Simulation summary

We ran r²SCAN on tetragonal Sc3InN4 [I4/mmm] and found that its lattice parameter a is 4.547 angstrom, its unit-cell edge length c is 9.123 angstrom, its density is 5.382 g/cm³, its mean nearest-neighbor separation is 2.248 angstrom, its shortest Sc–neighbor distance in the first coordination shell is 2.203 angstrom and its longest center-to-vertex distance in the Sc coordination polyhedron is 2.281 angstrom.

When wurtzite boron nitride (-1.5% uniaxial strain along [11-20]) is calculated with QSGW, the calculated energy gap is 7.13 eV. Measurements on unstrained BN (hexagonal, P63/mmc) find a band gap of 5.8 eV (direct).

We ran optB88-vdW on monoclinic zirconium disulfide [C2/m] and found that its atomic volume is 22.7 Å³ per atom.

We ran PET-OMat-S (machine-learned potential) on rhombohedral CsIrSe2 [R3m] (remark: without LO-TO splitting) and found that its highest Γ-point phonon frequency is 208 cm⁻¹.

When Al2BP2As [P3m1] is calculated with GGA-PBEsol (remark: without LO-TO splitting), the highest Γ-point phonon frequency is 694 cm⁻¹.

We ran HSEsol+SOC on monoclinic Zn2Sn2Bi3As [C2] and found that its calculated energy gap is 0.00 eV.

When tetragonal Ti2Cu3Ga [P4/mmm] is calculated with HSE (remark: without LO-TO splitting), the highest Γ-point phonon frequency is 232 cm⁻¹.

We ran HSE on tetragonal Zn2GeTe4 [I-42m] and found that its calculated energy gap is 1.35 eV.

We ran r²SCAN on tetragonal Ta3Li2 [I4/mmm] and found that its lattice parameter a is 3.338 angstrom, its unit-cell edge length c is 15.72 angstrom, its density is 10.56 g/cm³, its mean nearest-neighbor separation is 2.762 angstrom and its average distance d_avg from Ta to the 8 nearest atoms is 2.833 angstrom.

We ran r²SCAN on orthorhombic Ag3NbO4 [Imm2] (remark: doubtful: it relaxed to a cell whose proportions differ from the given one's by over 8%) and found that its CBM effective mass is 1.40 mₑ.

When monoclinic hafnium oxide [P21/c] (at 4 GPa) is calculated with r²SCAN, the bulk modulus B is 199 GPa. Experimentally, HfO2 (P21/c) has a bulk modulus of 195 GPa (X-ray diffraction under pressure).

When cubic Y3GaO [Pm-3m] is calculated with MS2, the density of states N(E) averaged over approximately E_F ± 0.2 eV is 0.551 states/eV per atom.

We ran rSCAN on rocksalt titanium nitride [Fm-3m] and found that its atomic volume is 9.5 Å³ per atom. Experiment gives TiN (Fm-3m) a volume of 9.51 Å³/atom (diffraction).

We ran MACE-MPA-0 (machine-learned potential) on rhombohedral GaAlN2 [R-3m] (+2.25% uniaxial strain along [0001]) and found that its atomic volume is 9.2 Å³ per atom.

When K2LiSb [R3m] is calculated with revPBE0, the calculated min. direct gap is 1.931 eV.

When monoclinic Mg2Cd4TeSSe4 [C2/m] (-0.75% biaxial strain in the (001) plane) is calculated with GGA-PBEsol (remark: without LO-TO splitting), the highest Γ-point phonon frequency is 243 cm⁻¹.

When tetragonal BaRh2Sn2 [I4/mmm] is calculated with GGA-PBEsol, the C33 is 83.60 GPa, the C44 is 43.38 GPa, the Poisson's ratio (Voigt–Reuss–Hill average) is 0.287, the isotropic aggregate V_P is 3.827 km s⁻¹, the polycrystalline shear wave velocity is 2.091 km s⁻¹ and the θ_D^el is 242.7 K.

We ran r²SCAN on CsIBr2 [R-3m] and found that its lowest zone-centre optic mode frequency (negative when imaginary) is 40.04 cm⁻¹, its mean clamped-ion dielectric constant is 3.533, its long-wavelength refractive index n_∞ averaged over polarisation directions is 1.880 and its birefringence Δn (n_e − n_o) is 0.586.

When FeVF6 [Fm-3m] is calculated with DFT-LDA (remark: not the ground state; doubtful: the cells may be in different spin or electronic states, so their differences needn't come from the stated change), the total magnetic moment per atom is 0.73 μ_B/atom.

When monoclinic LiSn2I5 [C2] is calculated with GGA-PBEsol, the atomic volume is 37.9 Å³ per atom.

We ran r²SCAN on cubic Hf3Rh [Fm-3m] (on the lattice of Nb3Rh) and found that its mean nearest-neighbor separation is 2.790 angstrom and its Hf-site bond length averaged over the 8 nearest neighbours is 2.790 angstrom.

When Pd6Ge2Si [P-62m] is calculated with MACE-MPA-0 (machine-learned potential), the bulk modulus B is 160 GPa.

We ran r²SCAN on Li2LaAgI6 [P-3m1] and found that its CBM effective mass is 3.94 mₑ.

We ran r²SCAN on hexagonal InSnSb [P63mc] (remark: without LO-TO splitting) and found that its highest Γ-point phonon frequency is 135 cm⁻¹.